Calculated properties

PbSiGe2 [P-4m2], +1% biaxial strain in the (001) plane | rev-vdW-DF2 | density of states within about 0.2 eV of the Fermi level 0.115 states/eV per atom | energy relative to the unstrained cell 1.336 meV/atom | mean in-plane stress, positive in tension 0.778 GPa
MgGa2GeN4 [I-4] | PET-OMat-S (machine-learned potential) | lowest optical phonon at the zone centre (negative if imaginary) 196.9 cm⁻¹
Ga2AlPAs2 [P3m1], +0.5% biaxial strain in the (0001) plane | GFN1-xTB (tight binding) | volume 22.9 Å³/atom
GaAl2As2Bi [P3m1] | r2SCAN meta-GGA | volume 25.8 Å³/atom
ScAuNAs [R3m], at 3 GPa | DFT (PBEsol) | volume 18.0 Å³/atom
tantalum(V) oxide [Pmmn] | HSE06@PBE | calculated smallest direct gap 4.823 eV [expt.: Ta2O5 (Amm2): band gap 4.0 eV (powder, diffuse reflectance)]
In4TeSe2S [P3m1] | SevenNet-l3i5+D3(BJ) (machine-learned potential) | elastic constant C44 6.41 GPa | Poisson's ratio (Hill average) 0.330
monoclinic zirconium oxide [P21/c], +2.4% uniaxial strain along [100] | HSE06@PBE | calculated smallest direct gap 5.573 eV [expt.: unstrained ZrO2 (monoclinic, P21/c): smallest direct gap 5.3 eV (electron energy loss spectroscopy)]
ordered TiS1.5Te0.5 [R-3m] | DFT (PBE) | formation energy -1.27 eV/atom
LiCo6N4 [P-6m2] | DFT (PBE) | density 7.404 g/cm³ | mean distance to the nearest neighbour 2.023 Å | lattice constant a 6.037 Å | lattice constant c 2.961 Å | mean distance from the N site to its first shell of neighbours 2.077 Å
cobalt dichloride [P-3m1], on the lattice of CoBr2 | rev-vdW-DF2 | mean distance to the nearest neighbour 2.473 Å | mean distance from the Cl site to its 3 nearest neighbours 2.473 Å
Mo3Ni [Pm-3m], on the lattice of Fe3Ni | r2SCAN meta-GGA | magnetic moment 0.00 μB/atom
nickel difluoride [P42/mnm], on the lattice of VF2 | DFT (PBE) | magnetic moment 0.67 μB/atom
BiGaO3 [C2/m] | DFT (PBE) | formation energy -1.38 eV/atom
boron monophosphide [P-6m2], -1% biaxial strain in the (0001) plane | r2SCAN meta-GGA (remark: doubtful: the k-points may have missed a band edge, or a crossing of bands) | hole mass (harmonic mean over directions) 0.344 m_e
AlInGa2As4 [P-4m2], -1.5% uniaxial strain along [110] | DFT (PBEsol) | energy relative to the unstrained cell 1.152 meV/atom | uniaxial stress, positive in tension -0.975 GPa